Computed values

Calculations on a sheet of trigonal FePb2C6N6 in P-3 (2-layer) with rVV10 yield an electron affinity (EA) of 1.3 eV.

With r²SCAN, we obtain for the (010) orthorhombic WPt5 surface in Cmmm (film thickness 17.6 Å) a surface formation energy of 1.8 J/m².

Calculations on the (001) orthorhombic MgNb2S4 surface in Pnnm (film thickness 5.0 Å) with TASK yield an ionization energy of 4.4 eV.

With r²SCAN, we obtain for the (10-10) surface of Mg3Y3PtSi2 in P-62m (18.6 Å film) a work function Φ of 2.9 eV.

With LAK, we obtain for neutral Ga on the In site (Ga_In) (site 2 of 3) in monoclinic In3GaAl2P6 in Pm (relative to the pure elements, supercell of 24 atoms) (remark: doubtful: it includes the strain energy of another functional's geometry) a ΔEf of -0.4 eV.

Calculations on K2SrZn2Se2S2 in Cm with HSE yield a ρ of 3.472 g/cc, an average distance from each atom to its closest neighbor of 2.669 Å, a cell parameter a of 16.10 Å, a lattice constant b of 4.121 Å, a lattice constant c of 8.190 Å and a β angle of the conventional unit cell of 114.1 deg.

With GGA-PBEsol, we obtain for the (110) tetragonal Y4Au3Zn surface in P4/mmm (film thickness 5.0 Å) a work function Φ of 3.4 eV.

Calculations on the (100) surface of MoGeSi in P4/nmm (5.1 Å film) with LDA yield an electronic DOS in a window of about ±0.2 eV centered on the Fermi energy of 0.734 states/eV per atom.

Calculations on triclinic HgGaAlS3Se in P1 with LAK (remark: doubtful) yield a hole conductivity effective mass (directional harmonic mean) of 0.525 m_0.

Calculations on the (110) tetragonal Pd3NiCu2 surface in P4/mmm (film thickness 4.1 Å) with HISS yield a calculated electronic band gap of 0.0 eV.

Calculations on a Ru dopant on a Co site (Ru_Co) in a sheet of CoO2 (1 in every 12 substituted) with r²SCAN yield a cell parameter a of 2.808 Å, an out-of-plane distance between the outermost atoms of 1.905 Å, a ⟨dNN⟩ (dopant site, 6-fold coordination) of 1.950 Å and a relative change in area per atom of 2.313 %.

Calculations on the (10-10) surface of NaTl2CrCl6 in P-3m1 (11.9 Å film) with HSE12s yield a calculated electronic band gap of 4.2 eV.

Calculations on the (001) orthorhombic NiTi2O5 surface in Cmcm (film thickness 9.8 Å) with HSE yield an electron affinity (EA) of 2.9 eV.

With HSE, we obtain for the (11-20) rhombohedral La2RuSi surface in R3m (film thickness 10.4 Å) (remark: doubtful: it includes the strain energy of another functional's geometry) a surface formation energy of 0.9 J/m².

Calculations on a neutral missing As atom (v_As) (site 6 of 6) in triclinic InGa3Al2As6 in P1 (simulation box of 24 atoms) with vdW-DF2 (remark: doubtful) yield a net spin magnetic moment per cell of 0.186 μB and a max. atomic spin moment ms of 0.023 μB.

With PET-OMat-S (machine-learned potential), we obtain for monoclinic La4Y2C3Se3 in C2/m a Voigt–Reuss–Hill shear modulus of 46.78 GPa, a modulus of elasticity (Hill average) of 117.3 GPa, a maximum zone-centre vibrational frequency of the computational cell of 381.8 cm-1, an isotropic Poisson ratio (VRH) of 0.254, a longitudinal wave speed cL in a polycrystal of 4.868 km/s and a polycrystalline transverse sound velocity of 2.796 km/s.

Calculations on the (11-20) surface of CoAl5 in P-3m1 (8.4 Å film) with HISS (remark: doubtful: it includes the strain energy of another functional's geometry) yield a surface formation energy of 1.2 J/m².

Calculations on tetragonal VNi in P4/mmm with PET-OMat-S (machine-learned potential) yield a Voigt–Reuss–Hill shear modulus of 86.92 GPa, a modulus of elasticity (Hill average) of 226.8 GPa, an elastic constant C11 of 357.9 GPa, an elastic constant C12 of 95.63 GPa, an elastic constant C13 of 123.4 GPa and an elastic constant C33 of 339.6 GPa.

Calculations on the (10-10) hexagonal Pd3Au3Ag surface in P6_3/m (film thickness 12.9 Å) with AM05 yield a work function Φ of 4.9 eV.

Calculations on a sheet of monoclinic ZrS2I2 in C2/m (2-layer) with rVV10 yield a cleavage energy of 0.3 J/m².

Calculations on a Sb dopant on a Te site (Sb_Te) (next to 3 Pb and 3 Sn) in rhombohedral Pb3SnTe4 in R-3m (1 in every 16 substituted) with r²SCAN yield a substitution energy E_sub of 1.2 eV.

With HSE, we obtain for monoclinic Ca5VO6 in C2/m (remark: not the ground state) a cell parameter a of 5.771 Å, a lattice constant b of 9.995 Å and a lattice constant c of 5.762 Å.

With GGA-PBEsol, we obtain for monoclinic MgZn2HgSTe3 in Pm a polycrystalline transverse sound velocity of 1.800 km/s and a Debye temperature from elastic constants of 197.1 K.

Calculations on a P dopant on a S site (P_S) (3-fold site) in a sheet of Pd3V2S8 (12.5% P doping) with r²SCAN (remark: doubtful) yield a work function Φ of 6.6 eV.

Calculations on Ba3AsPS8 in P3m1 with PET-OMAD-S (machine-learned potential) yield an enthalpy of formation of -1.2 eV per atom.

With GGA-PBEsol, we obtain for a neutral missing Cl atom (v_Cl) in trigonal CsMnBiCl6 in P312 (relative to the pure elements, supercell of 27 atoms) a ΔEf of 2.8 eV.

With HSE, we obtain for trigonal Nb2Si3C5 in P3m1 an electronic DOS in a window of about ±0.4 eV centered on the Fermi energy of 0.270 states/eV per atom.

With PBEsol+U+D3, we obtain for an Al dopant on a Mg site (Al_Mg) (site 3 of 3) in monoclinic Mg3Cd2Zn2O7 in Cm (1 in every 9 substituted) a calculated widest gap in the density of states around EF of 0.786 eV and a calculated HOMO-LUMO energy gap ΔEHL of 0.000 eV.

With HSE, we obtain for a neutral missing Sn atom (v_Sn) (next to 6 S) in a sheet of TaSn3S6Se2 (relative to the pure elements, supercell of 36 atoms) (remark: doubtful: it includes the strain energy of another functional's geometry) a ΔEf of 3.2 eV.

Calculations on an Au dopant on a Pd site (Au_Pd) in hexagonal WIr2Pd in P-6m2 (doped with 25% gold and biaxially strained by +0.75% in the (0001) plane) with GGA-PBEsol yield an electronic DOS in a window of about ±0.4 eV centered on the Fermi energy of 0.627 states/eV per atom.

With HSE, we obtain for Li3Ba2TaN4 in C2/c a shortest interatomic distance d_min of 1.945 Å.

Calculations on antiperovskite MgCo3C in Pm-3m with GGA-PBEsol yield a cell parameter a of 3.728 Å. Measurements on it find a = 3.802 Å (powder X-ray diffraction).